Computed values

We ran PET-MAD-S 1.6+D3(BJ) (machine-learned potential) on BiSbSeTe2 (Cm, #8) (uniaxial [100] strain of -0.8%) and found that its mean atomic volume is 32 Å^3/atom. When Ge5Sn7 (Pmm2, #25) is calculated with PET-OMAD-S (machine-learned potential), the mean atomic volume is 30 Å^3/atom. When Ti2NbN3 (titanium niobium nitride) (P-3m1, #164) (under biaxial strain of +2.4% in the (0001) plane) is calculated with DFT (PBEsol), the out-of-plane strain normal to (0001) is -1.995 %. When HfW (Cmmm) is calculated with DFT-LDA, the mean atomic volume is 17 Å^3/atom. When Nb2O5 (niobium oxide) (Pbam, #55) is calculated with DFT (PBE) (remark: doubtful: it includes the strain energy of another functional's geometry), the energy difference ΔE with respect to the I4/mmm phase is -61.05 meV per atom. When Y4AgHg2Ga (R-3m) is calculated with DFT (PBEsol), the mean atomic volume is 24 Å^3/atom. When InAlO3 (indium aluminum oxide) (R32, #155) (uniaxial [1-100] strain of +3%) is calculated with SevenNet-0 (machine-learned potential), the mean atomic volume is 11 Å^3/atom. When FeCoPdNi intermetallic (Pmmm, #47) (+1.2% [001]/[100] shear strain) is calculated with DFT (PBEsol), the electronic density of states near the Fermi level (within about 0.2 eV) is 0.727 states/eV per atom, the spin polarisation near the Fermi level is -61.18 %, the largest local spin magnetic moment μ_spin is 2.848 μ_B, the E(ε) − E(0) is 0.704 meV per atom and the stress in shear is 1.621 GPa. When BO4Sb (I41/amd, #141) is calculated with DFT (PBEsol), the me* is 0.27 m_e. When LiAgGeS3 (P21) is calculated with HSE03, the computed minimum vertical band gap is 2.452 eV. When CaPt2Cd intermetallic (Fm-3m, #225) is calculated with optB88-vdW, the Fermi-surface average of vF is 6.609 10⁵ m/s. We ran HSE06@PBE on BaSnZr2O6 (barium tin zirconium oxide) (P4/mmm, #123) and found that its computed minimum vertical band gap is 4.290 eV. When Janus SSeSn is calculated with DFT-LDA, the bulk modulus B0 is 42 GPa. We ran DFT-LDA on AlNTi2 MAX phase and found that its electronic density of states near the Fermi level (within about 0.2 eV) is 0.458 states/eV per atom. When NaBr (sodium bromide) (Fm-3m, #225) (in the unit cell of NaCl) is calculated with DFT (PBEsol), the me* is 0.29 m_e. When SnHg3Hf4O12 (tin mercury hafnium oxide) (Im-3, #204) is calculated with MACE-MPA-0 (machine-learned potential) (remark: without LO-TO splitting), the top zone-centre optical mode is 712 1/cm. We ran PET-OMat-S (machine-learned potential) on BCIn3Pt3 (Amm2, #38) (remark: without LO-TO splitting) and found that its top zone-centre optical mode is 673 1/cm. We ran DFT (PBEsol) on CaZrC4 (P-1) (+2.4% biaxial strain in the (001) plane) and found that its density of states at the Fermi energy is 0.261 states/eV per atom, its E(ε) − E(0) is 5.757 meV per atom and its average in-plane stress (tensile positive) is 3.072 GPa. We ran r2SCAN meta-GGA on a two-dimensional structure of FeTaSe4 (iron tantalum selenide) and found that its electron work function is 5.0 eV. When Li2AuSb (lithium gold antimonide) (F-43m, #216) (uniaxial [111] strain of +0.8%) is calculated with DFT (PBE), the electronic density of states near the Fermi level (within about 0.2 eV) is 0.085 states/eV per atom. When La3NbO14TaY3 (P1, #1) (under biaxial strain of +0.8% in the (001) plane) is calculated with SCAN, the reciprocal of the direction-averaged inverse hole effective mass is 1.993 m_e. We ran PBE+D3(BJ) on ordered HfS0.5Se1.5 (P3m1, #156) and found that its density ρ is 7.363 g/cm³, its avg. NN distance rNN is 2.622 Å, its lattice parameter along the a axis is 3.684 Å, its lattice parameter c is 12.01 Å and its average Hf-site bond length (6 nearest neighbors) is 2.634 Å. When ordered In1.5Ga0.5O3 (R3, #146) is calculated with DFT (PBE), the mean atomic volume is 12 Å^3/atom. When ordered Mg0.125Zn0.875Te (Pm, #6) is calculated with PBE+D3(BJ), the computed band-gap energy is 1.4 eV. When cattierite (CoS2) is calculated with r2SCAN meta-GGA, the mean atomic volume is 14 Å^3/atom. As measured, CoS2 (Pa-3) has a volume of 14.16 Å³/atom (295 K, diffraction). We ran CHGNet 0.3.0 (machine-learned potential) on Mn3Fe3Ge2 (manganese iron germanide) (P-6m2, #187) (uniaxial [0001] strain of -4.5%) and found that its mean atomic volume is 12 Å^3/atom. When 15R-SZn is calculated with MACE-MPA-0+D3(BJ) (machine-learned potential), the energy relative to the P63mc (form 1) phase is 2.21 meV per atom. When Mg6SnAs (magnesium tin arsenide) (Amm2, #38) is calculated with PET-OMat-S (machine-learned potential), the mean atomic volume is 23 Å^3/atom. When MnNiInSn intermetallic (F-43m, #216) is calculated with PW91, the electronic density of states near the Fermi level (within about 0.2 eV) is 0.428 states/eV per atom, the Fermi-surface average of vF is 5.036 10⁵ m/s, the spin polarisation near the Fermi level is 30.57 % and the largest local spin magnetic moment μ_spin is 3.946 μ_B. When Sb2Se2Te (R-3m, #166) (under biaxial strain of +2% in the (0001) plane) is calculated with PBE+D3, the mean atomic volume is 29 Å^3/atom. In experiments on unstrained Sb2Se2Te (R3m), the volume is 28.79 Å³/atom (diffraction). We ran DFT (PBE) on TaWN2 (tantalum tungsten nitride) (Pmm2, #25) (under biaxial strain of -0.75% in the (001) plane) and found that its mean atomic volume is 11 Å^3/atom. We ran DFT (PBE) on ordered Cd0.5Zn0.5Se (Pmc21, #26) and found that its computed minimum vertical band gap is 0.737 eV. Experimentally, Cd0.5Zn0.5Se (alloy, F-43m) has a band gap of 2.1 eV (experimental value quoted from Adachi's 2009 compilation).